DFT results

SbF3 (space group Ama2) by HSE06 => calculated energy gap 5.8 eV [measured: optical gap 4.3 eV (UV-vis-NIR absorption edge)]
cubic double perovskite strontium aluminum tantalate, start: r²SCAN by GW (G0W0 from r²SCAN) => calculated energy gap 6.0 eV
ZnScGaO4 (space group P4322, no. 95) by HSE06 => calculated energy gap 5.1 eV
SrBi2O4 (space group C2/m, no. 12) by HSE06 => calculated energy gap 3.7 eV
Mg5Ru (space group C2/m, no. 12) by r2SCAN => calculated energy gap 0.0 eV
Ba2MgH6 (space group P-3m1, no. 164) by r2SCAN => calculated energy gap 3.4 eV
ordered CdTe0.5S0.5 (space group P3m1, no. 156) by HSE06+D3 => calculated energy gap 0.9 eV
In6Se7 (space group P21/m, no. 11) by evGW0 => calculated energy gap 0.7 eV [measured: band gap 0.34 eV (monoclinic, In6Te7 type, indirect)]
Sc2SBr2 (space group P3m1, no. 156) by rev-vdW-DF2 => calculated energy gap 0.0 eV
LiCu2PS4 (space group I-42m, no. 121) by HSE06 => calculated energy gap 3.0 eV
KCdGeAs2 (space group P-1) by HSE06 => calculated energy gap 1.3 eV
AgZn2BO4 (space group I-42m, no. 121) by HSE06 => calculated energy gap 2.1 eV
Ba2LaMn2O7 (space group I4/mmm, no. 139) by r2SCAN => calculated energy gap 0.0 eV
RbZnCl3 (space group Cmc21, no. 36) by HSE06 => calculated energy gap 5.8 eV
SbP2O7 (space group P21/c, no. 14) by DD-r²SCANH with spin-orbit coupling => calculated energy gap 6.1 eV
CsSmTe2 (space group P63/mmc, no. 194) by HSE06 (remark: 4f levels left out) => calculated energy gap 1.9 eV